{"formula": "orthorhombic NbWO5", "sg": "Amm2", "case": "+2.4% biaxial strain in the (001) plane", "xc": "SevenNet-0 (machine-learned potential)", "mean atomic volume [Å3/atom]": 14.7}
{"formula": "trigonal ordered In0.5Ga0.5P", "sg": "P3m1", "case": "+3.6% shear strain between [1-100] and [11-20]", "xc": "r²SCAN", "E_strained − E_unstrained [meV/atom]": 3.916, "τ [GPa]": 1.508}
{"formula": "Ga3Al3As5Sb", "sg": "Cm", "case": "+1% biaxial strain in the (001) plane", "xc": "MACE-MPA-0+D3(BJ) (machine-learned potential)", "mean atomic volume [Å3/atom]": 24.0}
{"formula": "Mo6PbS8 Chevrel phase", "xc": "RPBE", "remark": "doubtful", "density of electronic states g(E) within roughly 0.4 eV on either side of the Fermi level [states/eV per atom]": 0.476}
{"formula": "GeSe", "case": "sheet, +1% biaxial strain in its plane", "xc": "GGA-PBE", "remark": "doubtful", "electron affinity (EA) [eV]": 3.29}
{"formula": "wurtzite GaSb", "sg": "P63mc", "case": "+1% biaxial strain in the (10-10) plane", "xc": "PET-OMat-S (machine-learned potential)", "lowest Γ-point phonon frequency excluding acoustic modes (imaginary reported as negative) [1/cm]": 40.09}
{"formula": "Ni2In-type MnNiGe", "case": "-3% biaxial strain in the (0001) plane", "xc": "GGA-PBE", "cell parameter a [Å]": 3.962, "unit-cell edge length c [Å]": 5.356, "mass density [g cm⁻³]": 8.495, "⟨dNN⟩ [Å]": 2.409, "distance from germanium to the closest atom in its first coordination shell [Å]": 2.288, "longest center-to-vertex distance in the Ge coordination polyhedron [Å]": 2.678, "experiment": "unstrained MnNiGe (MnNiGe type, hexagonal, P63/mmc): a = 4.066, c = 5.391 Å"}
{"formula": "CsCl-type HfRu", "xc": "GGA-PBE", "mean atomic volume [Å3/atom]": 17.1, "experiment": "volume 16.90 Å³/atom (diffraction)"}